{"compound": "hexagonal B2V", "system": "ε_[11-20] = -0.75%, uniaxial", "method": "PBE", "density of states within about 0.2 eV of the Fermi level [states/eV per atom]": 0.393, "mean Fermi velocity [10⁵ m/s]": 5.014}
{"compound": "α-GeTe", "space_group": "R3m", "method": "PBEsol", "elastic Debye temperature [K]": 253.2, "experimental value": "Debye temperature 215.3 K (rhombohedral, ceramic, 300 K, from elastic constants, derived from ultrasonic sound velocities)"}
{"compound": "2H-SiC", "space_group": "P63mc", "system": "+3% biaxial strain in the (0001) plane", "method": "PBE", "energy relative to the unstrained cell [meV/atom]": 31.24, "mean in-plane stress, positive in tension [GPa]": 15.46}
{"compound": "AgCuPt2", "space_group": "P4/mmm", "method": "MACE-MPA-0 (machine-learned potential)", "bulk modulus [GPa]": 154}
{"compound": "B1 PSc", "method": "PBE", "Poisson's ratio (Hill average)": 0.230, "longitudinal speed of sound in a polycrystal [km/s]": 7.426, "transverse speed of sound in a polycrystal [km/s]": 4.396, "elastic Debye temperature [K]": 545.4}
{"compound": "Ru2Si2Y", "space_group": "Fmmm", "method": "LAK", "density of states within about 0.4 eV of the Fermi level [states/eV per atom]": 0.459}
{"compound": "Cu3Pd3Sn2", "space_group": "P-6m2", "method": "MACE-MPA-0 (machine-learned potential)", "formation energy [eV/atom]": -0.3}
{"compound": "Li3As", "space_group": "P63/mmc", "system": "+3% uniaxial strain along [0001]", "method": "PBEsol", "lattice constant a [Å]": 4.353, "lattice constant c [Å]": 8.011, "density [g/cm³]": 2.419, "mean distance to the nearest neighbour [Å]": 2.575, "shortest distance from Li to its first shell of neighbours [Å]": 2.513, "longest distance from Li to its first shell of neighbours [Å]": 2.862, "experimental value": "unstrained Li3As (Na3As type, P63/mmc): a = 4.396 Å, density 2.45 g/cm³ (X-ray density)"}
{"compound": "SeZn", "system": "biaxially strained by +0.8% in the (001) plane", "method": "PBE", "energy relative to the unstrained cell [meV/atom]": 0.546}
{"compound": "CaC2-I", "space_group": "I4/mmm", "system": "+1.5% uniaxial strain along [110]", "method": "PET-OMAD-S (machine-learned potential)", "energy relative to the unstrained cell [meV/atom]": 1.093, "uniaxial stress, positive in tension [GPa]": 1.454}
{"compound": "AlBP2", "space_group": "R3m", "system": "+1.6% uniaxial deformation along [0001], cell otherwise fixed", "method": "HSE06@PBE", "calculated band gap [eV]": 1.1}
{"compound": "fluorite-type PtSn2", "method": "r2SCAN", "electron-phonon coupling constant λ": 0.345, "electrons' mean free path at 300 K [nm]": 13.97}
{"compound": "rock-salt LaP", "space_group": "Fm-3m", "method": "PBEsol", "lattice constant a [Å]": 5.976, "density [g/cm³]": 5.286, "mean distance to the nearest neighbour [Å]": 2.988, "mean distance from P to its 6 nearest neighbours [Å]": 2.988, "experimental value": "a = 6.035 Å (B1), density 5.22 g/cm³"}
{"compound": "shandite-type In2Ni3S2", "method": "PBEsol", "formation energy [eV/atom]": -0.5}
{"compound": "Mo3N4V", "space_group": "P-6m2", "method": "r2SCAN", "volume [Å³/atom]": 10}
{"compound": "L12 Ni3Ge", "space_group": "Pm-3m", "system": "at 12 GPa", "method": "r2SCAN", "mean Fermi velocity [10⁵ m/s]": 1.757, "Drude plasma energy (mean over directions) [eV]": 1.994, "resistivity times mean free path, ρλ (mean over directions) [10⁻¹⁶ Ω m²]": 22.84}
{"compound": "AlAs", "system": "ε_[110] = +1.5%, uniaxial", "method": "HSE06@PBE", "calculated band gap [eV]": 2.0, "experimental value": "unstrained AlAs (F-43m): band gap 2.16 eV (298 K)"}
{"compound": "AgAlTe2", "space_group": "I-42d", "method": "HSE06@PBE", "calculated smallest direct gap [eV]": 2.011, "experimental value": "band gap 2.27 eV (300 K, room-temperature measurement quoted from Tell et al.)"}
{"compound": "zinc-blende ZnS", "space_group": "F-43m", "system": "at 3 GPa", "method": "HSE06@PBE", "calculated band gap [eV]": 3.6, "experimental value": "ZnS (β, F-43m) at ambient pressure: band gap 3.6 eV (0 K)"}
{"compound": "HgS2TeZn2", "space_group": "P3m1", "method": "PBEsol", "volume [Å³/atom]": 24}
{"compound": "BeS3Zn2", "space_group": "P3m1", "method": "GLLB-SC", "hole mass (harmonic mean over directions) [m_e]": 0.477}
{"compound": "WC-type NbN", "space_group": "P-6m2", "method": "PBEsol", "remark": "doubtful", "phonon-limited resistivity at 300 K [μΩ cm]": 30, "experimental value": "NbN (cubic, Fm-3m): resistivity 58 μΩ cm"}
{"compound": "AlGa2N4Sc", "space_group": "Cmmm", "method": "LDA", "bulk modulus [GPa]": 246}
{"compound": "Rh3Ag", "space_group": "P4/mmm", "method": "PBE", "formation energy [eV/atom]": 0.1}
{"compound": "MgO2Sn", "space_group": "P-4m2", "method": "PBEsol", "remark": "doubtful", "density of states within about 0.2 eV of the Fermi level [states/eV per atom]": 0.070}
{"compound": "rock-salt CdS", "space_group": "Fm-3m", "method": "PBE+D3(BJ)", "volume [Å³/atom]": 20, "experimental value": "CdS (F-43m): volume 24.81 Å³/atom (diffraction)"}
{"compound": "Al3NiPtRh", "space_group": "P4mm", "method": "PBEsol", "density [g/cm³]": 9.264, "mean distance to the nearest neighbour [Å]": 2.541, "lattice constant a [Å]": 2.931, "lattice constant c [Å]": 9.133, "mean distance from the Rh site to its 14 nearest neighbours [Å]": 2.741}
{"compound": "CaCuO2", "space_group": "P4/mmm", "system": "at 20 GPa", "method": "PBEsol", "remark": "without LO-TO splitting", "highest zone-center phonon frequency [cm-1]": 705, "experimental value": "CaCuO2 (infinite-layer, P4/mmm): highest zone-centre phonon 573 cm⁻¹ (film, 300 K, infrared reflectivity)"}
{"compound": "L12 Pt3Y", "space_group": "Pm-3m", "method": "PBEsol", "lowest optical phonon at the zone centre (negative if imaginary) [cm⁻¹]": 124.0, "electron-phonon coupling constant λ": 0.280, "electrons' mean free path at 300 K [nm]": 10.76}
{"compound": "GaP", "system": "biaxially strained by -0.8% in the (001) plane", "method": "HSE06@PBE", "calculated smallest direct gap [eV]": 2.837, "experimental value": "unstrained GaP (F-43m): smallest direct gap 2.74 eV (approximate)"}
{"compound": "RuIrGeTi", "space_group": "P4mm", "method": "MACE-MPA-0 (machine-learned potential)", "formation energy [eV/atom]": -0.5}
{"compound": "LaAgSb2", "space_group": "P4/nmm", "system": "at 2 GPa", "method": "LDA", "remark": "doubtful", "density of states within about 0.2 eV of the Fermi level [states/eV per atom]": 0.261}